Calculated properties

Within DFT-PBEsol, monoclinic RbK2TlBr4 [P2/m] (+2.4% (001) biaxial strain) is found to have a strain energy per atom of 2.323 meV per atom and a mean in-plane normal stress in the tension-positive convention of 0.420 GPa.

cubic FeVF6 [Fm-3m] was studied in DFT-r2SCAN (remark: not the ground state; doubtful: the cells may be in different spin or electronic states, so their differences needn't come from the stated change; without LO-TO splitting), where its ω_max(Γ) equals 504 cm-1.

Within N12, tetragonal RhPdZnAl [P4mm] (remark: doubtful: it relaxed to a cell whose proportions differ from the given one's by over 8%) is found to have an electronic density of states near the Fermi level (within about 0.2 eV) of 0.299 states/eV per atom and an average v_F of 7.037 10⁵ m/s.

Within DFT-HSE06, monoclinic Al2P [C2/m] is found to have an electronic density of states near the Fermi level (within about 0.4 eV) of 0.345 states/eV per atom.

orthorhombic Fr2Cs2CuBr3 [Cmmm] was studied in DFT-HSE06, where its theoretical band gap equals 2.6 eV.

tetragonal MgAl8 [I4/mmm] was studied in DFT-HSE06 (remark: doubtful), where its electronic density of states near the Fermi level (within about 0.2 eV) equals 0.319 states/eV per atom.

Within r²SCAN+D4, AgAsO3 [C2/m] is found to have an enthalpy of formation of -1.0 eV per atom.

Measurements on CdO (Fm-3m) find a volume of 12.94 Å³/atom (diffraction). wurtzite cadmium(II) oxide [P63mc] was studied in DFT-HSE06, where its volume equals 16 Å³ per atom.

monoclinic V3Ru2Ir [C2/m] was studied in rVV10, where its electronic density of states near the Fermi level (within about 0.2 eV) equals 1.415 states/eV per atom.

hexagonal Sc3Ru3BP2 [P-62m] was studied in DFT-r2SCAN, where its volume equals 14 Å³ per atom.

trigonal PtNiCuAl3 [P3m1] ([1-100] axis strained uniaxially by -1.2%) was studied in EAM (force field), where its volume equals 14 Å³ per atom.

hexagonal SrHOI [P63mc] (-1% (0001) biaxial strain) was studied in N12-SX, where its theoretical band gap equals 4.7 eV.

Within PET-OMat-S (machine-learned potential), tetragonal MgZrRuCu [P4mm] is found to have an elastic stiffness coefficient c44 of 45.21 GPa, a polycrystalline Poisson's ratio ν (Hill average) of 0.305, a longitudinal wave speed c_L in a polycrystal of 4.869 km/s, a shear sound speed (polycrystalline) of 2.579 km/s and a Debye characteristic temperature from elastic data of 335.2 K.

Within DFT-r2SCAN, tetragonal V2Ni4Al3Ga3 [I4/mmm] is found to have a density ρ of 6.938 g/cc, a mean nearest-neighbour distance of 2.516 Å, an a of 3.851 Å, a c lattice constant of 20.23 Å, an average distance between Al and its 13 nearest neighbours of 2.656 Å and an average distance between Ga and its 13 nearest neighbours of 2.657 Å.

Within DFT-r2SCAN, tetragonal MgAg2SiS4 [I-42m] is found to have a lowest ω_opt(Γ) (< 0 if imaginary) of 50.45 cm-1, an ε_∞ (isotropic average) of 5.277, a directionally averaged long-wavelength refractive index of 2.297 and a birefringence n_∥ − n_⊥ relative to the optic axis of 0.144.

L12 niobium trialuminide was studied in PET-OMAD-S (machine-learned potential), where its volume equals 16 Å³ per atom.

monoclinic HfSnGe2O8 [Cm] was studied in DFT-r2SCAN, where its effective mass of electrons equals 0.37 m0.

Within DFT-r2SCAN, monoclinic K3GeSe3 [C2/m] ((010) in-plane biaxial strain of -3.6%, no out-of-plane cell relaxation) (remark: doubtful: two programs disagree under PBEsol) is found to have a strain energy per atom of 15.10 meV per atom.

Within DFT-PBEsol, Ga3Al2P2Sb3 [R3m] (remark: without LO-TO splitting) is found to have an ω_max(Γ) of 417 cm-1.

Within DFT (LDA), CsKTeBr4I2 [I-4m2] is found to have a hole effective mass m_h* harmonically averaged over directions of 1.107 m0 and a highest Γ-point phonon frequency of the simulation cell of 199.9 cm-1.

Within DFT-r2SCAN, In3AlAs2Sb2 [Cmm2] (+1% uniaxial strain along [010], other dimensions held) is found to have a strain energy per atom of 0.904 meV per atom and a σ_uniaxial (tensile > 0) of 0.950 GPa.

Within PBEsol+SOC, DyY2Si6 [R-3m] is found to have an electronic density of states near the Fermi level (within about 0.2 eV) of 0.983 states/eV per atom, a maximum site-projected spin moment of 4.457 Bohr magnetons and a largest single-atom μ_orb (magnitude) of 3.036 Bohr magnetons.

NbNi2 [Cmcm] (-0.8% biaxial strain in the (001) plane) was studied in DFT-PBEsol, where its lowest ω_opt(Γ) (< 0 if imaginary) equals 57.00 cm-1.

hexagonal LaAuAs [P63/mmc] was studied in TM, where its volume equals 23 Å³ per atom.